| crystal | symmetry | system | method | remark | result | measured |
|---|---|---|---|---|---|---|
| erbium niobate | Cmmm, orthorhombic | - | PBE | - | unit-cell parameter a 6.960 Å; unit-cell parameter b 7.168 Å; c-axis lattice parameter 3.226 Å; ρ$_{calc}$ 6.688 g/cm^3; mean NN distance 2.033 Å | - |
| WTiSSe3 | P3m1 | - | GFN1-xTB (tight binding) | - | lowest optical-branch frequency at the BZ center (negative for an imaginary mode) 11.68 cm⁻¹ | - |
| Li$_2$MnV$_3$O$_8$ | No. 159 | - | PBE+U | - | unit-cell parameter a 5.925 Å; c-axis lattice parameter 9.903 Å | - |
| CaTaFe$_4$ | No. 216 | ε$_{biax}$ = +2% in the (001) plane | PBEsol | - | ρ$_{calc}$ 8.885 g/cm^3; mean NN distance 2.546 Å; smallest first-neighbour distance of iron 2.412 Å; longest Fe bond length in the first coordination shell 2.489 Å; out-of-plane strain normal to (001) -2.225 % | - |
| PdAu$_7$ | No. 65 | - | EAM (force field) | - | lowest optical-branch frequency at the BZ center (negative for an imaginary mode) 49.77 cm⁻¹ | - |
| WTeO$_6$ | No. 123 | - | PBE | - | calculated smallest direct gap 1.187 eV | - |
| InAl2 | Cmcm | - | vdW-DF-cx | - | calculated bandgap 0.0 eV | - |
| ordered Si$_{0.5}$Ge$_{2.5}$N$_4$ | No. 82 | ε$_{biax}$ = +1.5% in the (001) plane | PBE0 | - | calculated smallest direct gap 4.279 eV | - |
| Ga4Se3S | P3m1 | +3.6% shear strain between [11-20] and [0001] | HSE06@PBE | - | calculated bandgap 1.6 eV | - |
| Sn$_3$SSe$_5$ | No. 156 | uniaxial [0001] strain of -1.5% | LDA | doubtful: the gap is so narrow that the bands may be inverted | hole effective mass (harmonic mean over directions) 0.439 mₑ | - |
| hexagonal diamond Si | No. 194 | uniaxial [1-100] strain of +0.5% | LDA | without LO-TO splitting | top zone-centre optical mode 514 cm⁻¹ | unstrained Si (4-layer polytype, P63/mmc): highest zone-centre phonon = 516 cm⁻¹ (powder, Raman at room temperature) |
| Si$_2$GeO$_6$ | No. 21 | +3% (100) biaxial strain, out-of-plane dimension fixed | PBEsol | doubtful | smallest first-neighbour distance of germanium 1.770 Å; longest Ge bond length in the first coordination shell 1.770 Å | - |
| Ti$_3$Ta$_2$Nb$_3$C$_4$ | No. 156 | ε$_{biax}$ = +2.4% in the (0001) plane | PET-OMAD-S (machine-learned potential) | - | total energy per atom referenced to zero strain 17.92 meV atom⁻¹; average in-plane stress (σ$_{xx}$ + σ$_{yy}$)/2 (tensile > 0) 8.667 GPa | - |
| SnReS$_3$Se | No. 156 | - | r2SCAN+D3(BJ)-ATM | - | DOS within ~0.4 eV of E$_F$ 0.375 states/eV per atom | - |
| ordered Sn$_{0.2}$Si$_{0.8}$C | No. 160 | under 9 GPa | PBE | - | ΔV/V$_0$ -4.286 % | - |
| ordered Ge$_{0.5}$Si$_{0.5}$O$_2$ | No. 20 | uniaxial [001] strain of -1% | PBEsol | - | V/N 15 Å³ per atom | - |